DFT results

Q: What does PBEsol+D3 give for lonsdaleite (carbon) (at 6 GPa)?
A: The average volume per atom is 6 Å3/atom.
When C (P63/mmc) at ambient pressure is measured, the volume is 5.56 Å³/atom (diffraction).

Task: estimate the GFN1-xTB (tight binding) result for GeSi2N4 (space group Pm) (+1.2% biaxial strain in the (001) plane).
Answer: average volume per atom 12 Å3/atom

Task: estimate the PET-OMat-S+D3(BJ) (machine-learned potential) result for Cu2HgSiTe4 (space group Fmm2).
Answer: average volume per atom 27 Å3/atom

Task: estimate the revPBE result for δ-Ni2Al3 (space group P-3m1).
Answer: average volume per atom 14 Å3/atom

Q: What does vdW-DF2 give for rock-salt SnP (space group Fm-3m) (-3% uniaxial strain along [001])?
A: The average volume per atom is 25 Å3/atom.

Q: What does PET-OMat-S (machine-learned potential) give for HgZnTe2 (space group P3m1)?
A: The average volume per atom is 33 Å3/atom.

Task: estimate the r2SCAN meta-GGA result for MnPtGe (space group P42/mmc).
Answer: average volume per atom 18 Å3/atom

Task: estimate the CHGNet 0.3.0 (machine-learned potential) result for In3Al3Sb3PAs2 (space group Cm) (at 1.5 GPa) (remark: doubtful: it relaxed to a cell whose proportions differ from the given one's by over 8%).
Answer: average volume per atom 27 Å3/atom

Task: estimate the MEAM (force field) result for Fe3Co2Ni (space group P2/m).
Answer: average volume per atom 12 Å3/atom

Task: estimate the r2SCAN meta-GGA result for Mg6ZnO7 (space group R-3m) (+1% uniaxial strain along [11-20]).
Answer: average volume per atom 9 Å3/atom

Task: estimate the MACE-MPA-0 (machine-learned potential) result for In2GaP2As (space group Imm2).
Answer: average volume per atom 26 Å3/atom

Task: estimate the DFT-LDA result for Sc2Ge2Te5 (space group P-3m1) (P-3m1 order with 29% unlike pairs).
Answer: average volume per atom 27 Å3/atom